Experimentally, K2FeGe3Se8 (P21) has a volume of 28.22 Å³/atom (153 K, diffraction).
Task: estimate the B3LYP result for K₂FeGe₃Se₈ [P2₁] (remark: it relaxed far from the starting structure).
Answer: volume per atom 33.7 Å^3/atom

Experimentally, K2Cd(CN)4 (Fd-3m) has a = 12.87 Å (H1_1 (spinel type), diffraction).
Q: What does BEEF-vdW give for potassium cadmium cyanide [Fd3̄m]?
A: The lattice parameter along the a axis is 13.110 Å.